With DFT-PBE, we obtain for the (100) Bi2O2S surface (I4/mmm) (3.8 Å thick) an electron affinity (EA) of 3.25 eV. Calculations on the (11-20) WN2 surface (P-6m2) (5.8 Å thick) with DFT-PBEsol yield a work function of 3.86 eV. With PBE0@PBE, we obtain for the (11-20) AlGaN2 surface (P3m1) (7.9 Å thick) an E_vac − E_VBM of 6.95 eV. Calculations on a two-dimensional (2D) nanosheet of 2H-WSSe (N = 2 layers) with r2SCAN+rVV10 yield a theoretical band gap of 1.09 eV. Measurements on WSSe (P3m1) find an optical gap of 1.84 eV (film, 1 layer, photoluminescence band centre). With DFT-PBEsol, we obtain for the (11-20) SnGe2SeTe2 surface (P3m1) (8.5 Å thick) (remark: doubtful: it includes the strain energy of another functional's geometry) a surface energy per unit area of 0.37 J m-2. Calculations on the (0001) C40 TaGe2 surface (9.0 Å thick) with DFT-PBE yield a work function of 4.18 eV. Calculations on the (010) Bi3SbSe2Te4 surface (Cm) (8.6 Å thick) with DFT-PBEsol yield a surface energy per unit area of 0.45 J m-2. With PBE+D3(BJ), we obtain for the neutral point defect O(i) in HfTe2 (P-3m1) (calculated in a cell of 27 atoms) a maximum atomic displacement in the host lattice of 0.820 Å.